Simulation summary

CdO2Sr (space group R-3m) by vdW-DF-cx => calculated band gap 1.70 eV
ordered Mg0.5Hg0.5SiP2 (space group I-4) by WC (remark: doubtful: it includes the strain energy of another functional's geometry) => formation energy -0.27 eV per atom
Co2PtTi (space group P4/mmm), -1.5% isotropic strain within the (001) plane by WC => density of states within about 0.2 eV of the Fermi level 0.863 states/eV per atom, mean Fermi velocity 2.426 10⁵ m/s, spin polarisation near the Fermi level -72.71 %, largest spin moment on one atom 1.110 μB
barium bismuth oxyborate (space group C2/m) by M05-2X => calculated band gap 7.24 eV
CuNiAuIn2 (space group Cm) by r²SCAN => calculated band gap 0.00 eV
SiC (space group P3m1), +3% biaxial strain in the (11-20) plane by PET-OMAD-S (machine-learned potential) => energy relative to the unstrained cell 29.42 meV/atom, mean in-plane stress, positive in tension 14.51 GPa
GaAl4PAs4 (space group Imm2), at 1.5 GPa by optB86b-vdW => calculated band gap 1.44 eV
Ru3Sb2 (space group P-3m1) by MACE-MPA-0 (machine-learned potential) => shear modulus (Hill average) 71.80 GPa, Young's modulus (Hill average) 188.5 GPa, elastic constant C11 284.3 GPa, elastic constant C12 124.1 GPa, elastic constant C13 115.5 GPa, elastic constant C33 239.9 GPa
Pd2RhSc (space group P4/mmm) by GGA-PBEsol => bulk modulus 182 GPa
GaMnV (space group I4mm) by HSE => lowest optical phonon at the zone centre (negative if imaginary) 196.2 cm⁻¹
AlHO3Sr2 (space group I4mm) by GGA-PBEsol (remark: without LO-TO splitting) => highest zone-center phonon frequency 926 cm⁻¹
Al3Cu4Ru (space group P3m1) by r²SCAN => density 6.859 g/cm³, mean distance to the nearest neighbour 2.535 Å, lattice constant a 2.727 Å, lattice constant c 16.39 Å, mean distance from the Ru site to its 12 nearest neighbours 2.651 Å
Mg6O8Pb (space group Fm-3m) by MACE-MPA-0 (machine-learned potential) => lowest optical phonon at the zone centre (negative if imaginary) 135.2 cm⁻¹
MgLiCuSnS4 (space group I-4) by GGA-PBEsol => formation energy -0.85 eV per atom
AlCuRu2 (space group P4mm), cell parameters taken from Ag2CuAl by HISS => calculated band gap 0.00 eV
cubic NO2 (space group Im-3) by PET-OMat-S+D3(BJ) (machine-learned potential) (remark: without LO-TO splitting) => highest zone-center phonon frequency 1788 cm⁻¹ [measured: highest zone-centre phonon = 1724 cm⁻¹ (Raman)]
AlInN3Sc (space group P-3m1) by r2SCAN+SOC => mean electron effective mass 0.48 electron masses
ordered Ga0.5Al0.5BN2 (space group Cm) by TPSSh => calculated band gap 4.73 eV
AlCNSi (space group P3m1), +3% isotropic strain within the (11-20) plane by GGA-PBEsol => lowest optical phonon at the zone centre (negative if imaginary) 237.1 cm⁻¹, mean lattice thermal conductivity at 300 K 194.5 W/(m K), lattice thermal conductivity across the c axis at 300 K 219.5 W/(m K), lattice thermal conductivity along the c axis at 300 K 144.6 W/(m K), mean lattice thermal conductivity at 300 K with a single isotope of each element 199.4 W/(m K)
ordered In0.25Ga0.75P0.25Sb0.75 (space group Amm2) by LDA => density of states within about 0.2 eV of the Fermi level 0.085 states/eV per atom
ordered Cd0.5Hg0.25Zn0.25S (space group P-4m2) by GGA-PBEsol (remark: without LO-TO splitting) => highest zone-center phonon frequency 297 cm⁻¹
LaYO4 (space group P1) by GGA-PBEsol => longitudinal speed of sound in a polycrystal 5.549 km/s, transverse speed of sound in a polycrystal 2.991 km/s, elastic Debye temperature 413.9 K
ZrPdSi (space group Pnma) by PET-OMAD-S (machine-learned potential) => volume 16.1 Å³ per atom
Ge6SiC (space group P3m1), +1.5% biaxial strain in the (0001) plane, other dimensions held by GGA-PBEsol => lowest optical phonon at the zone centre (negative if imaginary) 51.56 cm⁻¹